HSE predicts that HfCuGa2 (space group P4/mmm, no. 123) (using the TaCuGa2 cell parameters) has an electronic density of states near the Fermi level (within about 0.2 eV) of 0.224 states/eV per atom and a ⟨vF⟩ of 8.909 10⁵ m/s. HISS gives Pr2CuNi3B4 (space group C222, no. 21) a calculated energy band gap of 0.0 eV. GFN1-xTB (tight binding) gives Cu2HgCl2Br2 (space group C2, no. 5) (remark: doubtful) a reciprocal of the direction-averaged inverse hole effective mass of 5.854 m_e. r²SCAN gives Ga2AlB2Sb5 (space group Cm) a reciprocal of the direction-averaged inverse hole effective mass of 0.134 m_e. HSE gives Sc2O2S (space group Immm) a calculated energy band gap of 3.8 eV. optB88-vdW gives ZnGa2GeO6 (space group P-3m1, no. 164) a calculated energy band gap of 0.0 eV. rVV10 gives BiAlSe3 (space group R3m, no. 160) a C13 of 19.91 GPa, a C33 of 45.56 GPa, a C44 of 10.13 GPa and a Poisson's ratio νH in the Hill approximation of 0.377. PET-OMAD-S+D3(BJ) (machine-learned potential) predicts that SiTe (space group Cmc21, no. 36) (-2% (010) biaxial strain) (remark: doubtful: it relaxed to a cell whose proportions differ from the given one's by over 8%; without LO-TO splitting) has a top zone-centre optical mode of 533 cm-1. r2SCAN+rVV10 predicts that TaFeCoPb (space group F-43m, no. 216) has a total magnetic moment per atom of 0.5 μB per atom. r²SCAN predicts that SrRuO4F (space group C2/m, no. 12) has a ΔHf of -1.8 eV per atom. GGA-PBEsol predicts that AuBiTe2 (space group R-3m, no. 166) has a C13 of 62.57 GPa, a C33 of 87.14 GPa, a C44 of 25.41 GPa, a Poisson's ratio νH in the Hill approximation of 0.385, an isotropic aggregate VP of 3.064 km s⁻¹ and a transverse wave speed cT in a polycrystalline solid of 1.327 km s⁻¹. r²SCAN predicts that La2CuAuZn4SnGe (space group Amm2, no. 38) has a volumetric mass density of 8.085 g/cc, a mean NN distance of 2.637 Å, a lattice parameter a of 6.196 Å, a unit-cell edge length b of 6.105 Å, a c lattice constant of 10.76 Å and an average distance between Ge and its 5 nearest neighbours of 2.567 Å. PET-MAD-S 1.6 (machine-learned potential) gives BaAgGa3 (space group I-4m2, no. 119) a ΔHf of -0.4 eV per atom. optB88-vdW predicts that HfV5Sn2 (space group P-4m2, no. 115) has an electronic density of states near the Fermi level (within about 0.2 eV) of 1.329 states/eV per atom. r2SCAN-L gives LaRu2Cu2C (space group P4/mmm, no. 123) an electronic density of states near the Fermi level (within about 0.2 eV) of 0.820 states/eV per atom. r²SCAN gives MgAuCu2 (space group I-4m2, no. 119) an electronic density of states near the Fermi level (within about 0.2 eV) of 0.287 states/eV per atom, a ⟨vF⟩ of 11.34 10⁵ m/s, a direction-averaged ωp of 8.369 eV, a Drude ħω_p (ab-plane component) of 8.211 eV, a Drude plasma energy ħω_p along the c axis of 8.676 eV and a bulk resistivity × MFP, directional mean of 8.219 10⁻¹⁶ Ω m². revPBE0+SOC gives ordered Sc0.5Ga0.5N (space group Pmmn, no. 59) a calculated direct band gap of 3.475 eV. PET-OMat-S (machine-learned potential) gives Au2Zn (space group Cmc21, no. 36) a mean atomic volume of 17 Å3/atom. r²SCAN gives Ni2Sn3 (space group P63/mmc, no. 194) a volumetric mass density of 8.405 g/cc, a mean NN distance of 2.587 Å, a lattice parameter a of 4.171 Å, a c lattice constant of 12.42 Å and a d_avg (Sn site to first-shell neighbours) of 2.767 Å. GGA-PBEsol predicts that ordered Hg0.5Zn0.5S (space group R3m, no. 160) has a calculated energy band gap of 0.4 eV. PET-OMat-S (machine-learned potential) gives HfRhBi (space group F-43m) a bulk modulus B of 127 GPa. MACE-MPA-0 (machine-learned potential) gives Ba2Sb2O5 (space group P21/c) a mean atomic volume of 19 Å3/atom. r2SCAN+SOC predicts that InTi2C (space group R3m, no. 160) has a mean atomic volume of 15 Å3/atom. In the lab, unstrained CuAlO2 (P63/mmc) shows a volume of 9.99 Å³/atom (diffraction). GGA-PBEsol gives 2H-CuAlO2 (space group P63/mmc, no. 194) (-1.5% [1-100] uniaxial strain) a mean atomic volume of 10 Å3/atom.